Computed values

monoclinic Al5GaN6 in Cm, point defect Sn_Al (site 5 of 5), 20% Sn-doped by DFT (LDA) → computed largest spacing between adjacent energy levels near the Fermi level 2.044 eV, computed highest occupied to lowest unoccupied eigenvalue gap 0.000 eV
monoclinic Al2GaN3 in Cm, point defect S_N (site 1 of 6), on 1 of 18 sublattice sites by DFT (PBE) → computed largest spacing between adjacent energy levels near the Fermi level 2.772 eV, computed highest occupied to lowest unoccupied eigenvalue gap 0.000 eV [measured: Al2GaN3 (alloy, P63mc): band gap 4.87 eV (film, optical transmittance and reflectance)]
orthorhombic ordered Hf0.5Zr0.5O2 in Pmmn, neutral point defect Vac_O (site 2 of 4), periodic cell with 48 atoms by hybrid DFT (HSE06) → computed largest spacing between adjacent energy levels near the Fermi level 3.438 eV, computed highest occupied to lowest unoccupied eigenvalue gap 2.079 eV
hexagonal MoSeTe in P-6m2, point defect Al_Mo (next to 6 Se), on 1 of 8 sublattice sites by optB88-vdW → computed largest spacing between adjacent energy levels near the Fermi level 0.573 eV, computed highest occupied to lowest unoccupied eigenvalue gap 0.000 eV
NaLiTa2O6 in R3, W substituting for Ta (site 2 of 2), 1 in 8 by DFT (PBEsol) → computed largest spacing between adjacent energy levels near the Fermi level 2.531 eV, computed highest occupied to lowest unoccupied eigenvalue gap 0.000 eV
B4 MgO, point defect Fe_Mg, on 1 of 18 sublattice sites by mBJ → computed largest spacing between adjacent energy levels near the Fermi level 2.421 eV, computed highest occupied to lowest unoccupied eigenvalue gap 0.000 eV [measured: undoped MgO (Fm-3m): band gap 7.8 eV]
monoclinic ordered Sn0.25Ge0.5Si0.25O2 in P2, neutral point defect Vac_O (site 3 of 4), periodic cell with 24 atoms by PBE0 → computed largest spacing between adjacent energy levels near the Fermi level 3.599 eV, computed highest occupied to lowest unoccupied eigenvalue gap 3.599 eV
orthorhombic N2O3Zr3 in Cmc21, point defect C_N (4-fold site), 12.5% C-doped by HSE06@PBE → computed largest spacing between adjacent energy levels near the Fermi level 2.244 eV, M_tot per cell 1 μ_B, largest single-site spin moment (m_max) 0.185 μ_B
HfZr2TiO8 in I-4 by DFT (PBE) → computed largest spacing between adjacent energy levels near the Fermi level 3.417 eV, computed highest occupied to lowest unoccupied eigenvalue gap 3.417 eV
Al2O4Zn spinel in Fd-3m, neutral point defect Vac_O, periodic cell with 28 atoms by HSE06@PBE → computed largest spacing between adjacent energy levels near the Fermi level 3.757 eV, computed highest occupied to lowest unoccupied eigenvalue gap 3.757 eV
monoclinic ordered Mg0.5Zn0.5O in C2/m by mBJ → computed largest spacing between adjacent energy levels near the Fermi level 3.927 eV, computed highest occupied to lowest unoccupied eigenvalue gap 3.927 eV [measured: Mg0.5Zn0.5O (alloy): band gap 4.5 eV (film)]
Al2MnO4 spinel in Fd-3m, neutral point defect Vac_O, periodic cell with 56 atoms by HSE03 → computed largest spacing between adjacent energy levels near the Fermi level 3.338 eV, computed highest occupied to lowest unoccupied eigenvalue gap 3.338 eV, M_tot per cell 0.000 μ_B, largest single-site spin moment (m_max) 4.516 μ_B
monoclinic ordered MgGe0.5Si0.5N2 in Pc, point defect C_N (site 1 of 4), on 1 of 16 sublattice sites by DFT (LDA) → computed largest spacing between adjacent energy levels near the Fermi level 2.799 eV, computed highest occupied to lowest unoccupied eigenvalue gap 0.192 eV
trigonal ordered GaP0.5As0.5 in P3m1, neutral point defect Vac_As, periodic cell with 36 atoms by HSE03 (remark: doubtful: the step to a band edge, which was taken from another method's bands, may not hold here) → computed largest spacing between adjacent energy levels near the Fermi level 0.543 eV, computed highest occupied to lowest unoccupied eigenvalue gap 0.000 eV [measured: undoped GaP0.5As0.5 (alloy, F-43m): band gap 2.05 eV]
rhombohedral ordered Ga0.5Al1.5O3 in R3, point defect Pb_Al (site 2 of 3), on 1 of 12 sublattice sites by HSE06+D3(BJ) → computed largest spacing between adjacent energy levels near the Fermi level 2.515 eV, computed highest occupied to lowest unoccupied eigenvalue gap 1.219 eV, M_tot per cell 1 μ_B, largest single-site spin moment (m_max) 0.310 μ_B [measured: Ga0.5Al1.5O3 (alloy, R-3c): band gap 7.88 eV (film, XPS energy-loss onset)]
monoclinic SSeZr in C2/m, point defect N_S, 12.5% N-doped by r2SCAN+D3(BJ)-ATM → computed largest spacing between adjacent energy levels near the Fermi level 0.650 eV, computed highest occupied to lowest unoccupied eigenvalue gap 0.000 eV [measured: SSeZr (P-3m1): band gap 1.46 eV (single crystal, n-type, approximate)]
monoclinic Al3GaIn2N6 in Cm, point defect Hg_Al (site 3 of 3), 11.1% Hg-doped by DFT (PBEsol) (remark: doubtful: the moment doesn't fit the electron count, so bands are partly filled on this k-mesh) → computed largest spacing between adjacent energy levels near the Fermi level 1.088 eV, computed highest occupied to lowest unoccupied eigenvalue gap 0.000 eV
α-AlCaF5, point defect Pb_Al, on 1 of 4 sublattice sites by SCAN → computed largest spacing between adjacent energy levels near the Fermi level 4.635 eV, computed highest occupied to lowest unoccupied eigenvalue gap 0.404 eV
monoclinic HfO2 in P21/c, Zr substituting for Hf, 1 in 8 by HSE06@PBE → computed largest spacing between adjacent energy levels near the Fermi level 5.765 eV, computed highest occupied to lowest unoccupied eigenvalue gap 5.765 eV [measured: undoped HfO2 (monoclinic, P21/c): band gap 6.0 eV (approximate)]
triclinic AgBa2Cu2NaO4 in P-1 by hybrid DFT (HSE06) → computed largest spacing between adjacent energy levels near the Fermi level 3.033 eV, computed highest occupied to lowest unoccupied eigenvalue gap 3.033 eV
WMoS4, neutral W-on-Mo antisite in a sheet, 36-atom cell by PBE0 → computed largest spacing between adjacent energy levels near the Fermi level 2.935 eV, computed highest occupied to lowest unoccupied eigenvalue gap 2.935 eV
rhombohedral CSi in R3m, ε_biaxial = -1%, strain plane (111) by PBE0@PBE → computed largest spacing between adjacent energy levels near the Fermi level 2.820 eV, computed highest occupied to lowest unoccupied eigenvalue gap 2.820 eV [measured: unstrained CSi (6H): band gap 3.0 eV (indirect, approximate)]
triclinic Hf2N8Sn3Zr in P1, neutral point defect Vac_Sn (site 3 of 3), periodic cell with 28 atoms by DFT (r2SCAN) → computed largest spacing between adjacent energy levels near the Fermi level 0.626 eV, computed highest occupied to lowest unoccupied eigenvalue gap 0.305 eV
rhombohedral ordered Sc0.5In0.5N in R-3m, point defect Ti_In, +1.6% biaxial strain in the (0001) plane (cubic {111}), 1 in 7 substituted by PBE0 → computed largest spacing between adjacent energy levels near the Fermi level 2.271 eV, computed highest occupied to lowest unoccupied eigenvalue gap 0.000 eV